First-principles data

Within r2SCAN+rVV10, monoclinic Cd5Cl2S4 (Cm) is found to have a formation energy of -0.90 eV/atom.
Within r2SCAN+rVV10, orthorhombic FeNO3Sn3 (Imm2) is found to have a formation energy of -1.01 eV/atom.
Within GGA-PBE, tetragonal GaMnNi2 (I4/mmm) is found to have a formation energy of -0.28 eV/atom. Experiment gives GaMnNi2 (Fm-3m) a formation enthalpy of -0.3089 eV/atom (298 K, direct reaction calorimetry).
tetragonal Ag2BaSe2 (I4/mmm) was studied in HSEsol, where its formation energy equals -1.04 eV/atom.
Within r2SCAN+rVV10, monoclinic As3Be3LiNa2 (C2) is found to have a formation energy of -0.51 eV/atom.
Within r²SCAN, trigonal AlCNSi (P3m1) is found to have a formation energy of -0.93 eV/atom.
orthorhombic BRh2 (Pnma) was studied in r²SCAN, where its formation energy equals -0.23 eV/atom.
Within GGA-PBE, cubic cesium tetrachlorocadmate (Cs2CdCl4) (Fd-3m) is found to have a formation energy of -1.63 eV/atom. When Cs2CdCl4 (I4/mmm) is measured, the formation enthalpy is -1326 kJ/mol, or -1.963 eV/atom (powder, 298.1 K, solution calorimetry).
LiSr2Mg2N3 (P3m1) was studied in r²SCAN, where its formation energy equals -0.72 eV/atom.
rhombohedral Co3I8Na2 (R-3m) was studied in r2SCAN+U, where its formation energy equals -0.61 eV/atom.
Within r2SCAN+D4, Cd(OH)2 (P31m) is found to have a formation energy of -1.15 eV/atom. In the lab, Cd(OH)2 (hexagonal, P-3m1) shows a formation enthalpy of -561 kJ/mol (298 K).
NaLa2PS2 (P-3m1) was studied in r²SCAN, where its formation energy equals -2.03 eV/atom.